FePt3Ni12 (P4/mmm), at 2 GPa by r2SCAN => net spin moment 0.82 μB per atom
ordered Ba1.5Sr0.5NiPO6 (P-4m2, #115) by AM05 => net spin moment 0.30 μB per atom
La2MnZnAs2S2 (P-4m2, #115) by AM05 => net spin moment 0.00 μB per atom
RePd5Si (P4/mmm) by PBEsol => net spin moment 0.27 μB per atom
RuTiTaO6 (P42nm, #102), biaxially strained by -0.5% in the (001) plane by BEEF-vdW => net spin moment 0.11 μB per atom
NiVO4 (P2/c), -2.25% uniaxial strain along [010] by mBEEF => net spin moment 0.17 μB per atom
GdAuAl4Ge2 (R-3m) by PBEsol+U => net spin moment 0.90 μB per atom
Ni5LiP (P4/mmm, #123) by PBEsol => net spin moment 0.07 μB per atom
FeCo2Pd (P4/mmm, #123), lattice parameters set to FeCo2Ni values by r2SCAN => net spin moment 1.65 μB per atom
InMgTiCl6 (P312), on the lattice of InCdTiCl6 by optB86b-vdW => net spin moment 0.11 μB per atom
Co3Ni7 (Amm2, #38), +1% [100] uniaxial strain by PBEsol => net spin moment 0.94 μB per atom
Pb3MnBi2O9 (P-3m1, #164), lattice parameters set to Ba3MnBi2O9 values by HSEsol => net spin moment 0.22 μB per atom
Co3Ti2S2 (R-3m, #166), lattice parameters set to Co3Sn2S2 values by PBEsol => net spin moment 0.13 μB per atom
WV2S2Se4 (P3m1, #156), ferromagnetic by SCAN+rVV10 => net spin moment 0.22 μB per atom
SrBiFeSnO6 (R3, #146), lattice parameters set to SrBiFeTiO6 values by B1WC => net spin moment 0.50 μB per atom
LaYPt4Ni6 (Immm), spins ferromagnetic by HSE06 => net spin moment 0.38 μB per atom
Cu2FeSiS4 (Pmn21, #31), moments aligned ↑↑↓↓ by HSE06 => net spin moment 0.00 μB per atom
Mn4Co3Ni (P4/mmm) by LDA => net spin moment 2.00 μB per atom
Pb3RuFe2O9 (P4/mmm, #123) by vdW-DF-cx => net spin moment 0.47 μB per atom
Hf2Co6C (Fm-3m, #225) by PBEsol => net spin moment 0.20 μB per atom
ordered Ta0.5Nb0.5Co2 (P63mc, #186), ferromagnetic by WC => net spin moment 0.09 μB per atom
Nb3CuFe2 (P4/mmm, #123) by LDA => net spin moment 0.32 μB per atom
L21 Co2MnGa by WC => net spin moment 1.02 μB per atom [observed: saturation moment per atom 1.01 μB (L21, spontaneous magnetisation at 4.2 or 5 K)]
Cs2KMn2F7 (I4/mmm, #139) by r2SCAN => net spin moment 0.00 μB per atom
PuSb (Fm-3m), +0.75% biaxial strain in the (001) plane by PBEsol+SOC => net spin moment 2.33 μB per atom [observed: unstrained PuSb (Fm-3m): saturation moment per atom 0.34 μB (single crystal, 5 K, SQUID magnetization)]
MnPt9Au2 (P4/mmm, #123) by LDA => net spin moment 0.36 μB per atom
InMn2Rh3 (P4/mmm, #123), +1.6% [001] uniaxial strain by BLYP => net spin moment 1.38 μB per atom
Co4Ge (C2/c, #15), ferromagnetic by HSE06 => net spin moment 1.47 μB per atom
Mn2Fe5Zn (I4/mmm, #139) by optB88-vdW (remark: doubtful) => net spin moment 0.82 μB per atom
ilmenite-type NiTiO3 by LDA+U => net spin moment 0.40 μB per atom [observed: saturation moment per atom 0.446 μB (in a saturating field, 1.5 K, pulsed-field magnetisation)]
PuGa (R-3m) by LDA (remark: not the ground state; doubtful: it relaxed to a cell whose proportions differ from the given one's by over 8%) => net spin moment 0.38 μB per atom
Cr2NiAu (P4/mmm, #123), -1.2% [110] uniaxial strain by rev-vdW-DF2 => net spin moment 0.00 μB per atom